Simulation summary

Task: estimate the DFT-PBEsol result for rhombohedral Al2 Mg3 O6 (R3m, rhombohedral).
Answer: computed E<sub>g</sub>^dir 3.639 eV

Q: What does PET-OMat-S (machine-learned potential) give for orthorhombic Mo1 O9 W2 (Cmmm, orthorhombic) (-3% equibiaxial strain in (001))?
A: The volume is 15 Å³/atom.

Task: estimate the WC result for Ni2CuSn (Fm-3m).
Answer: D(E<sub>F</sub>) 0.567 states/eV per atom and mean Fermi speed 6.060 10⁵ m/s

Task: estimate the DFT-PBEsol result for cubic Mo1 Nb1 (Pm-3m, cubic).
Answer: volume 16 Å³/atom

Q: What does PET-OMat-S (machine-learned potential) give for tetragonal Ba1 Ga2 O6 Zr1 (P4/mmm, tetragonal)?
A: The Hill-averaged shear modulus G<sub>H</sub> is 88.52 GPa, the VRH-averaged elastic modulus E is 225.2 GPa, the elastic constant C<sub>11</sub> is 270.1 GPa, the elastic constant C<sub>12</sub> is 139.0 GPa, the elastic constant C<sub>13</sub> is 97.77 GPa and the elastic constant C<sub>33</sub> is 274.7 GPa.

Q: What does DFT-PBEsol give for Sr2HfNbO6 (P4/mmm)?
A: The volume is 13 Å³/atom.

Task: estimate the DFT-r2SCAN result for tetragonal Ba2 O6 Sn1 Ti1 (P4/mmm, tetragonal) (-2.4% equibiaxial strain in (100)).
Answer: volume 13 Å³/atom

Q: What does DFT-r2SCAN give for tetragonal ordered Hf<sub>0.25</sub>Zr<sub>0.5</sub>Ti<sub>0.25</sub>O<sub>2</sub> (P-4m2, tetragonal) (under an applied pressure of 8 GPa)?
A: The computed E<sub>g</sub>^dir is 2.767 eV.

Task: estimate the DFT-PBEsol result for orthorhombic ruthenium diselenide (Pnnm, orthorhombic) (uniaxial strain ∥ [010]: -2.4%).
Answer: lowest optical phonon frequency at Γ (imaginary shown as negative) 125.3 cm⁻¹

Task: estimate the DFT-PBEsol result for orthorhombic strontium tin oxide (Imma, orthorhombic).
Answer: CBM effective mass 0.35 m_0

Task: estimate the DFT-PBE result for Mn6AgZnN2 (P4/mmm) (remark: doubtful: it includes the strain energy of another functional's geometry).
Answer: ΔE<sub>f</sub> -0.1 eV atom⁻¹

In the lab, unstrained SiO2 (phase not stated) shows a band gap of 9.0 eV (indirect).
Task: estimate the PBE0@PBE result for SiO2 (P6222) (-1.2% biaxial strain in the (0001) plane).
Answer: computed bandgap 8.2 eV

Task: estimate the DFT (LDA) result for orthorhombic ordered Mg<sub>0.875</sub>Zn<sub>0.125</sub>O (Cmmm, orthorhombic) (uniaxial strain ∥ [100]: -0.75%) (remark: doubtful).
Answer: hole conductivity effective mass (directional harmonic mean) 1.764 m_0

In the lab, RbCl (Fm-3m) shows a shear modulus of 7.63 GPa, a Young's modulus of 19 GPa (polycrystal, 298 K), a C11 of 36.589 GPa (NaCl type, single crystal, 298 K), a C12 of 6.153 GPa (NaCl type, single crystal, 298 K) and a C44 of 4.753 GPa (NaCl type, single crystal, 298 K, adiabatic).
Task: estimate the r²SCAN+rVV10 result for rock-salt RbCl (Fm-3m).
Answer: Hill-averaged shear modulus G<sub>H</sub> 8.70 GPa, VRH-averaged elastic modulus E 22.69 GPa, elastic constant C<sub>11</sub> 47.32 GPa, elastic constant C<sub>12</sub> 5.23 GPa and elastic constant C<sub>44</sub> 4.35 GPa

Q: What does DFT-PBE give for rhombohedral Al4 Li2 Ni1 Pt1 (R-3m, rhombohedral)?
A: The volumetric mass density is 5.799 g cm⁻³, the mean NN distance is 2.551 Å, the a is 4.239 Å, the c lattice constant is 20.73 Å and the mean Al-site bond distance (CN = 8) is 2.596 Å.

Q: What does DFT-PBE give for orthorhombic Al1 As1 Bi1 Ga1 (Pmm2, orthorhombic) (uniaxial strain ∥ [001]: +1%)?
A: The a is 4.281 Å, the lattice parameter b is 4.293 Å, the c lattice constant is 6.169 Å, the volumetric mass density is 5.575 g cm⁻³, the mean NN distance is 2.596 Å and the minimum distance from As to its nearest neighbors is 2.543 Å.

Task: estimate the DFT-r2SCAN result for tetragonal Lu1 Te2 (P4/nmm, tetragonal).
Answer: ΔE<sub>f</sub> -1.2 eV atom⁻¹

Task: estimate the PET-OMat-S (machine-learned potential) result for Ba2PbBi2 (Cmc21) (remark: without LO-TO splitting).
Answer: highest Γ-point phonon frequency 99 cm⁻¹

Q: What does DFT-PBEsol give for rhombohedral Bi1 O2 Rb1 (R-3m, rhombohedral)?
A: The CBM effective mass is 0.33 m_0.

Q: What does DFT-PBE give for a sheet of AlBSb2?
A: The computed E<sub>g</sub>^dir is 0.952 eV.

Task: estimate the DFT-r2SCAN result for orthorhombic Pb1 Si5 Sn2 (Cmm2, orthorhombic).
Answer: ΔE<sub>f</sub> 0.2 eV atom⁻¹

Task: estimate the MACE-MPA-0 (machine-learned potential) result for monoclinic Cd2 In1 O6 V1 (C2/m, monoclinic) (uniaxial strain ∥ [001]: +2%).
Answer: E(ε) − E(0) 3.125 meV atom⁻¹ and axial stress under uniaxial loading (tensile positive) 4.164 GPa

Q: What does PBE0 give for inverse Heusler Mn<sub>2</sub>CoAl (+2.4% biaxial (001) strain at constant perpendicular cell length) (remark: doubtful: the step to a band edge, which was taken from another method's bands, may not hold here)?
A: The computed bandgap is 0.4 eV.

In experiments on CaTiO3 (I4/mcm), a = 5.498, c = 7.783 Å (tetragonal, high-temperature phase, between 1498 and 1634 K). In experiments on CaTiO3 (perovskite, orthorhombic Pbnm, Pnma), the density is 4.044 g/cm³ (from unit cell).
Task: estimate the DFT-PBEsol result for tetragonal calcium titanium trioxide perovskite.
Answer: volumetric mass density 4.071 g cm⁻³, mean NN distance 2.037 Å, a 5.345 Å, c lattice constant 7.763 Å and mean Ca-site bond distance (CN = 12) 2.710 Å